First-principles data

Q: What does PBE give for the (011) CaAu2 surface (Imma)?
A: The work function Φ is 3.8 eV.

Task: estimate the r²SCAN+rVV10 result for Na2PdH6 (Fm-3m).
Answer: volume per atom 10 Å³ per atom

Task: estimate the r2SCAN result for interstitial H in DyPdTl (P-62m) (remark: 4f moments left out).
Answer: interstitial hydrogen binding energy 0.39 eV, V(host + one H atom) − V(host) 3.3 Å³ and H-induced change in net cell magnetic moment (one atom added) 0.00 μ_B

Task: estimate the r2SCAN result for HfSi2PoO8 (I-4).
Answer: density 7.61 g cm⁻³, energy relative to the most stable decomposition products 78 meV per atom and atomization energy per atom 6.06 eV per atom

Q: What does r²SCAN+D4 give for ThTeF2 (P4/nmm)?
A: The density is 7.25 g cm⁻³ and the energy relative to the most stable decomposition products is -21 meV per atom.

Task: estimate the r²SCAN+rVV10 result for LiBa2LuSi2 (P-4m2).
Answer: bulk modulus 38 GPa, shear modulus G 21 GPa and Young's modulus 54 GPa

Q: What does r²SCAN+rVV10, averaged at 300 K give for NaYCdF6 (P3)?
A: The ⟨m_h*⟩ is 9.87 m0.

As measured, Mg2GeSe4 (Pnma) has a band gap of 2.02 eV (orthorhombic, single crystal).
Q: What does r²SCAN+rVV10 give for olivine-type Mg2GeSe4?
A: The calculated band-gap energy is 1.8 eV.

When YS (Fm-3m) is measured, the volume is 20.65 Å³/atom (diffraction).
Q: What does r²SCAN+rVV10 give for B1 YS?
A: The volume per atom is 21 Å³ per atom.

Task: estimate the vdW-DF3-opt2 result for La2GeI2 (R-3m).
Answer: enthalpy of formation -1.3 eV per atom

Q: What does r2SCAN give for AcThN2 (R-3m)?
A: The density is 10.67 g cm⁻³, the atomization energy per atom is 6.33 eV per atom and the total density of states (TDOS) at E_F is 0.32 per eV per atom.

Q: What does LDA give for Si in Ge(001) at −3% strain under Sb at Δμ = −0.12 eV?
A: The surface free energy is 0.513 J m⁻², the chemical potential for surface clearing is -0.640 eV, the mean surface stress τ is 0.00274 N/m, the distance in Δμ to the closest phase boundary is 0.52 eV and the segregation energy (E_segr) is 0.0532 eV.

Q: What does PBEsol give for Si: silicon with 1 As, 1 F and 2 H added, and 2 Si removed, structure e17a4b?
A: The energy change from the start is -1.22 eV.

Task: estimate the r2SCAN result for SrIr3B2 (P6/mmm).
Answer: calculated band-gap energy 0.0 eV

Task: estimate the PBE bands corrected to HSE06 with PBE electron-phonon scattering, in energy-diffusion and device equations result for a zb-Ga3InN4 layer (thickness d = 20 µm, doping N = 2 × 10¹⁵ cm⁻³).
Answer: breakdown voltage V_B 2090 V

Task: estimate the r2SCAN result for SiO2: α-quartz with 2 O removed, structure a9a4ad.
Answer: energy change from the start -0.19 eV

Task: estimate the r²SCAN+rVV10 result for LaInI (R-3m).
Answer: enthalpy of formation -1.2 eV per atom

Q: What does r2SCAN give for IrGeAs (Pmn21)?
A: The volume per atom is 17 Å³ per atom.

Task: estimate the HSE06 result for the complex of one La impurity and an adjacent vacancy (CN = 4 vacant site) in polar-phase HfO2 with Δμ(O) = −4.5 eV.
Answer: energy depth of the first captured electron 2.15 eV, first-electron optical trap depth 3.46 eV and U_eff 0.356 eV

Task: estimate the r²SCAN+rVV10 result for Sc4C2PI (R3m).
Answer: enthalpy of formation -0.9 eV per atom

Q: What does r2SCAN give for RaBaO2 (R-3m)?
A: The E_b (hydrogenic acceptor) is 18.78 meV, the effective acceptor Bohr radius a_A is 5.6 angstrom, the shallow-donor binding energy in the hydrogenic effective-mass approximation is 2.90 meV, the donor Bohr radius is 37.6 angstrom and the effective static dielectric constant seen by a point charge is 67.4.

Q: What does r2SCAN give for CaGa4 (C2/m)?
A: The enthalpy of formation is -0.4 eV per atom.

Q: What does HSE06 give for Li2LaGaS4 (I-42m)?
A: The enthalpy of formation is -1.6 eV per atom.

Q: What does r2SCAN give for PbCdF4 (P2/c)?
A: The density is 6.90 g cm⁻³, the energy relative to the most stable decomposition products is 19 meV per atom and the atomization energy per atom is 3.74 eV per atom.

As measured, CuI (F-43m) has a band gap of 3.1 eV (approximate value) and a density of 5.63 g/cm³ (298 K).
Q: What does HSE06+D3 give for CuI (P4/nmm)?
A: The calculated minimum direct energy gap is 2.87 eV, the density is 6.37 g cm⁻³ and the energy relative to the most stable decomposition products is 15 meV per atom.

Q: What does RPBE give for the (110) AcPtP surface (P213)?
A: The nitrogen adsorption energy calculated with the RPBE functional is -0.30 eV.

Q: What does r2SCAN give for Ni3Ga4Ge3 (Im-3m)?
A: The volume per atom is 15 Å³ per atom.

Task: estimate the r2SCAN result for the (11-20) MgZnO2 surface (P3m1).
Answer: surface energy 1.4 J m⁻²

Q: What does r2SCAN give for NiRh2Sb2Te4 (Pmn21)?
A: The magnetization M is 0.0 μB/atom.

Task: estimate the HSE06 defect energies in mass action result for Nb-doped WS2 (10^19.6 cm⁻³) grown at 1050 °C with an anion share of 0.6.
Answer: log₁₀ of the hole density in cm⁻³ 18.48 and thermodynamic supersaturation -0.654 eV

Task: estimate the RPBE result for Pt/Os(0001) at −1% strain, 150 °C.
Answer: ε_d -2.61 eV, min. ΔE_ex with the 2nd layer 1.18 eV and adsorption energy of CO -0.805 eV

Task: estimate the r²SCAN+rVV10 result for half-Heusler ZrPdPb (F-43m).
Answer: density 10.19 g cm⁻³, energy relative to the most stable decomposition products -89 meV per atom and atomization energy per atom 5.14 eV per atom